Calculated properties

[r²SCAN] ordered Mg0.75Zn0.25O (space group R-3m), +1.6% strain along the [1-100] axis, no transverse cell relaxation: calculated bandgap = 3.98 eV
[HSE06] BeZnGe2P2As2 (space group P1): volume = 19.9 Å³/atom
[HSE06] ordered Hg0.25Zn0.75Se0.25Te0.25S0.5 (space group Pmm2): ΔEf = -0.67 eV per atom
[r²SCAN] Ca2ZnO3 (space group Pnma) (remark: doubtful): hole effective mass (harmonic mean over directions) = 3.672 m0
[GGA-PBEsol] BaPbWO6 (space group P312), pressurized to 6 GPa (remark: without LO-TO splitting): ω_max(Γ) = 774 cm^-1
[r²SCAN] AlGa2P2Sb (space group Cm), +1% equibiaxial strain in (100) (remark: doubtful): static relative permittivity = 12.4
[GGA-PBEsol] BeCdHgS3 (space group Cm) (remark: doubtful): static relative permittivity = 12.4
[r²SCAN+SOC] A15 Mo3Sn, +1.6% equibiaxial strain in (110): volume = 16.8 Å³/atom
[HSE12] Heusler HfCo2Ga, -3% strain applied along the [111] axis: net magnetization = 0.77 μB per atom [measured: unstrained HfCo2Ga (Fm-3m): saturation moment per atom = 0.135 μB (at 4.2 or 5 K)]
[GGA-PBEsol] HfGe (space group Fm-3m): density of electronic states g(E) within roughly 0.2 eV on either side of the Fermi level = 0.267 states/eV per atom, average Fermi velocity = 4.941 10⁵ m/s, direction-averaged ωp = 2.828 eV, mean ρ0 × λ over crystal directions = 32.89 10⁻¹⁶ Ω m²
[SevenNet-l3i5 (machine-learned potential)] NbVMo (space group P3m1): G_VRH = 31.72 GPa, Hill-averaged Young's modulus = 90.55 GPa, elastic constant C11 = 261.0 GPa, elastic constant C12 = 202.2 GPa, elastic constant C13 = 171.8 GPa, elastic constant C33 = 259.9 GPa [measured: NbVMo (alloy, Im-3m): shear modulus = 61.1 GPa (Hill average of constants from in-situ neutron diffraction), Young's modulus = 167.9 GPa (Hill average of constants from in-situ neutron diffraction)]
[GGA-PBEsol] NbMo2Al (space group Ama2), on the lattice of WMo2Al: density of electronic states g(E) within roughly 0.2 eV on either side of the Fermi level = 0.661 states/eV per atom
[PET-OMat-S (machine-learned potential)] ordered Cd0.75Hg0.25Te (space group P-43m): ΔH_mix relative to CdTe (F-43m) and HgTe (F-43m) = 3.479 meV atom⁻¹
[GGA-PBEsol] Ca2Pd4SiGeBi2 (space group Amm2): crystal density = 8.094 g/cm³, average nearest-neighbor distance = 2.622 Å, cell parameter a = 6.376 Å, lattice parameter b = 6.191 Å, unit-cell edge length c = 10.65 Å, average distance from the Bi site to its 5 nearest neighbors = 2.743 Å
[GGA-PBEsol] MgMn3SeTe3 (space group C2): cell parameter a = 8.590 Å, lattice parameter b = 12.26 Å, unit-cell edge length c = 4.285 Å, crystal density = 4.792 g/cm³, average nearest-neighbor distance = 2.584 Å, conventional unit cell angle β = 90.81 degrees
[PBEsol+DMFT] L12-ordered CoPt3, +1.2% shear, axes [110] and [001]: largest persistent d-electron local moment in the paramagnet = 1.760 μ_B, largest instantaneous d-shell moment m_inst = 1.987 μ_B
[GGA-PBEsol] FrK4Br5 (space group Immm) (remark: without LO-TO splitting): ω_max(Γ) = 138 cm^-1
[GGA-PBEsol] ZnCdSi2P3As (space group P1): hole effective mass (harmonic mean over directions) = 0.271 m0, G_VRH = 44.42 GPa, Hill-averaged Young's modulus = 113.0 GPa, maximum phonon frequency at Γ (simulation cell) = 477.4 cm^-1, ΔH_mix relative to Zn2Si2P3As (C2) and Cd2Si2P3As (C2) = 10.34 meV atom⁻¹, Poisson's ratio (Hill) = 0.272
[r²SCAN] Mg2STe (space group R3m) (remark: without LO-TO splitting): ω_max(Γ) = 376 cm^-1
[r²SCAN+D4] LuSF (space group Cmcm): ε∞ (isotropic average) = 5.357, directionally averaged long-wavelength refractive index = 2.314
[HSE06] BaNiZnH6 (space group P-6m2): calculated bandgap = 0.00 eV
[HSE06] Ag2CdPbS4 (space group I-42m): ΔEf = -0.29 eV per atom
[SCAN+rVV10] Nb3Bi (space group Pm-3n): density of electronic states g(E) within roughly 0.2 eV on either side of the Fermi level = 0.354 states/eV per atom
[SevenNet-l3i5 (machine-learned potential)] Ta3W2V (space group P4/mmm): volume = 16.6 Å³/atom
[GGA-PBEsol] Ga6AlAsSb6 (space group Imm2), -0.5% strain applied along the [100] axis (remark: without LO-TO splitting): ω_max(Γ) = 322 cm^-1
[GGA-PBEsol] Mg3Cu2In (space group P4/mmm): volume = 17.5 Å³/atom
[GGA-PBEsol] TiGe (space group Imm2), on the lattice of SnGe: net magnetization = 0.61 μB per atom
[r²SCAN] PbSi2 (space group P2/m): volume = 26.0 Å³/atom
[LDA] PbCd4Se5 (space group I-4): calculated bandgap = 1.33 eV
[SevenNet-0 (machine-learned potential)] Zn2Hg4TeSe5 (space group Cm): ΔEf = -0.35 eV per atom
[vdW-DF-cx] Sr2Ca2SiGeO8 (space group C2) (remark: doubtful: it includes the strain energy of another functional's geometry): ΔH_mix relative to Sr4SiGeO8 (F222) and Ca4SiGeO8 (F222) = -2.146 meV atom⁻¹
[HSE06] Ba2ScAuO6 (space group Fm-3m): calculated minimum direct band gap = 3.103 eV, G_VRH = 90.62 GPa, Hill-averaged Young's modulus = 227.1 GPa, elastic constant C11 = 274.7 GPa, elastic constant C12 = 92.37 GPa, elastic constant C44 = 90.26 GPa